Calculated properties

According to PBE+D3(BJ), ordered GaTe0.5Se0.5 (P3m1, #156) (+2.4% isotropic strain within the (0001) plane) has an atomic volume of 28.0 Å³/atom.
At the PET-OMat-S (machine-learned potential) level, TaSiC2 (P3m1, #156) (+1.2% isotropic strain within the (0001) plane) shows an elastic strain energy of 3.752 meV atom⁻¹ and an average in-plane stress (σ_xx + σ_yy)/2 (tensile > 0) of 3.934 GPa.
According to MACE-MPA-0 (machine-learned potential), AlSc3LuN5 (R3m, #160) has a K_0 of 205 GPa.
According to DFT (LDA), MnP-type NiGe (uniaxial strain ∥ [001]: -1.5%) has a d_max from Ge to its first coordination shell of 2.448 Å and a mean ε_trans of 0.489 %.
At the DFT-PBEsol level, rock-salt LaN (Fm-3m) shows a longitudinal acoustic velocity (polycrystalline average) of 5.632 km s⁻¹, a v_t (polycrystal) of 3.155 km s⁻¹ and a Debye temperature derived from elastic moduli of 397.9 K. As measured, it has a Debye temperature of 300 K (B1, calorimetric, computed per mole of metal atoms only, low-temperature specific heat).
At the PET-OMat-S (machine-learned potential) level, Sn3Si2GeSe12 (P2, #3) (P = 2.5 GPa) shows an atomic volume of 26.9 Å³/atom.
According to PW91+U, CaFeO2 (P4/mmm) has a DOS at E_F of 0.023 states/eV per atom, a spin polarisation in the vicinity of the Fermi level of 63.16 % and a largest on-site spin moment of 3.722 μ_B.
According to DFT-PBEsol, 1T-PdSe2 (P-3m1) (remark: doubtful: it includes the strain energy of another functional's geometry) has an enthalpy of formation of -0.32 eV atom⁻¹.
According to DFT-PBEsol, Ir3LaGeSi (P6/mmm, #191) (-1.5% isotropic strain within the (0001) plane) (remark: doubtful) has a DOS within ~0.4 eV of E_F of 0.302 states/eV per atom.
According to PET-OMat-S (machine-learned potential), TiAs (Fm-3m, #225) (-3% isotropic strain within the (001) plane) (remark: without LO-TO splitting) has a highest optical phonon frequency at Γ of 309 cm-1.
According to PET-OMat-S (machine-learned potential), NiCoRuSi6 (Imm2, #44) has a lowest optical-branch frequency at the BZ center (negative for an imaginary mode) of 117.1 cm-1.
At the PET-MAD-S 1.6 (machine-learned potential) level, Ge4ScBi3Te10 (Pm, #6) shows an atomic volume of 32.6 Å³/atom.
According to MACE-MPA-0 (machine-learned potential), NbRuSr2O6 (I4/m, #87) (-0.75% isotropic strain within the (001) plane) has an elastic strain energy of 0.952 meV atom⁻¹ and an average in-plane stress (σ_xx + σ_yy)/2 (tensile > 0) of -1.602 GPa.
According to PBE+D3(BJ), MoTaS4 (P-6m2, #187) (+3.6% isotropic strain within the (0001) plane) has an atomic volume of 19.2 Å³/atom.
At the rev-vdW-DF2 level, ordered MoSTe0.5Se0.5 (P3m1, #156) (uniaxial strain ∥ [11-20]: -1%) shows a theoretical band gap of 0.31 eV.
According to WC, CoRu (Pm-3m, #221) has a net magnetization of 0.77 Bohr magnetons per atom.
According to DFT-r2SCAN, PbMnO4 (P21/c) has a net magnetization of 0.17 Bohr magnetons per atom.
At the PBE+U level, MoVCrO7 (P-1, #2) shows an atomic volume of 14.8 Å³/atom. As measured, it has a volume of 13.93 Å³/atom (293 K, diffraction).
At the GLLB-SC level, demicheleite-(Br) (BiSBr) (+3% isotropic strain within the (100) plane) shows a m_e* of 0.54 mₑ.
At the DFT-PBE level, VNdGe3 (P6_3/mmc, #194) shows an enthalpy of formation of -0.50 eV atom⁻¹.
At the SCAN level, B5P3As2 (R3m, #160) (+3% isotropic strain within the (0001) plane) shows an atomic volume of 13.1 Å³/atom.
According to SevenNet-0 (machine-learned potential), Mn2LiSe4 (Fd-3m, #227) has a K_0 of 32 GPa.
At the LAK level, InCd (R-3m, #166) shows a DOS at E_F of 0.396 states/eV per atom and an average Fermi velocity of 16.26 10⁵ m/s.
According to DFT-HSE06, a two-dimensional structure of SnTiS4 (in the ZrSnS4 lattice) has a theoretical direct gap E_g,dir of 1.498 eV.